DFT results

Formula, Space group, System, experiment, Theory, Result
ZnSnSSe, #186, -0.5% biaxial strain in the (0001) plane, -, r2SCAN+rVV10, lattice parameter a 3.906 Å; lattice constant c 15.74 Å; mass per unit volume 4.713 g/cc; mean nearest-neighbour (NN) spacing 2.484 Å; minimum first-shell distance around Sn 2.613 Å; longest Sn–X distance (X = first-shell neighbor) 2.785 Å
C14H16Cl2N2O6, P-1, +2.4% biaxial strain in the (100) plane, "C14H16Cl2N2O6 (P-1): a = 4.966, b = 7.477, c = 11.845 Å (single crystal, 180 K, single-crystal X-ray diffraction, on the paper's own axes)", r2SCAN+D3(BJ), lattice parameter a 4.844 Å; cell parameter along the b axis 7.345 Å; lattice constant c 12.07 Å; mass per unit volume 1.624 g/cc; mean nearest-neighbour (NN) spacing 1.161 Å; minimum first-shell distance around C 1.086 Å
CoCuO4, I41md, at 12 GPa, -, DFT-PBEsol, lattice parameter a 5.947 Å; lattice constant c 5.785 Å; mass per unit volume 6.054 g/cc; mean nearest-neighbour (NN) spacing 1.807 Å; minimum first-shell distance around Cu 1.827 Å; longest Cu–X distance (X = first-shell neighbor) 1.915 Å
V12Mo2SiGe, #202, -, -, DFT-r2SCAN, lattice parameter a 9.538 Å; mass per unit volume 6.920 g/cc; mean nearest-neighbour (NN) spacing 2.454 Å
ordered In2Se0.5S0.5, #38, +0.5% biaxial strain in the (001) plane, -, DFT-r2SCAN, lattice parameter a 6.059 Å; cell parameter along the b axis 4.058 Å; lattice constant c 12.69 Å; mass per unit volume 6.072 g/cc; mean nearest-neighbour (NN) spacing 2.826 Å; minimum first-shell distance around In 2.784 Å
Mg2HgSe2Te, #8, -, -, DFT-PBEsol, lattice parameter a 14.43 Å; cell parameter along the b axis 4.376 Å; lattice constant c 6.118 Å; mass per unit volume 5.077 g/cc; mean nearest-neighbour (NN) spacing 2.618 Å; angle between the a and c axes of the conventional cell 115.1 °
SrCu2GeS4, #154, +4.5% uniaxial strain along [11-20], "unstrained SrCu2GeS4 (trigonal): density 4.12 g/cm³ (from lattice parameters, X-ray)", DFT-HSE06, lattice parameter a 6.185 Å; lattice constant c 15.11 Å; mass per unit volume 4.027 g/cc; mean nearest-neighbour (NN) spacing 2.360 Å; minimum first-shell distance around Sr 3.092 Å; longest Sr–X distance (X = first-shell neighbor) 3.957 Å
ordered In0.75Ga0.25Te, -, nanosheet, -, DFT-r2SCAN, lattice parameter a 4.270 Å; cell parameter along the b axis 7.405 Å; mean nearest-neighbour (NN) spacing 2.736 Å; height difference Δz between the highest and lowest atoms 5.532 Å; minimum first-shell distance around Ga 2.636 Å; longest Ga–X distance (X = first-shell neighbor) 2.722 Å
Nb3WTi2C6, #12, -, -, DFT-r2SCAN, lattice parameter a 5.407 Å; cell parameter along the b axis 9.359 Å; lattice constant c 5.391 Å; mass per unit volume 8.141 g/cc; mean nearest-neighbour (NN) spacing 2.188 Å; angle between the a and c axes of the conventional cell 109.5 °
antiperovskite Ti3InN, -, -1.2% biaxial strain in the (111) plane, "unstrained Ti3InN (cubic, Pm-3m): density 6.15 g/cm³ (X-ray density); unstrained Ti3InN (perovskite, Pm-3m): a = 4.19 Å", DFT-r2SCAN, lattice parameter a 4.178 Å; mass per unit volume 6.205 g/cc; mean nearest-neighbour (NN) spacing 2.257 Å; minimum first-shell distance around Ti 2.089 Å; longest Ti–X distance (X = first-shell neighbor) 2.089 Å; strain perpendicular to the (111) plane 1.701 %
K2Li2SrP2, #166, -3% biaxial strain in the (0001) plane, -, DFT-r2SCAN, lattice parameter a 4.371 Å; lattice constant c 39.03 Å; mass per unit volume 1.864 g/cc; mean nearest-neighbour (NN) spacing 2.825 Å; minimum first-shell distance around K 3.247 Å; longest K–X distance (X = first-shell neighbor) 3.250 Å
CoNiSi, #62, at 10 GPa, "CoNiSi (Pnma): a = 4.964 Å (powder, Guinier X-ray diffraction, on the paper's own axes)", DFT-r2SCAN, lattice parameter a 4.838 Å; cell parameter along the b axis 3.616 Å; lattice constant c 6.908 Å; mass per unit volume 8.008 g/cc; mean nearest-neighbour (NN) spacing 2.260 Å; minimum first-shell distance around Co 2.269 Å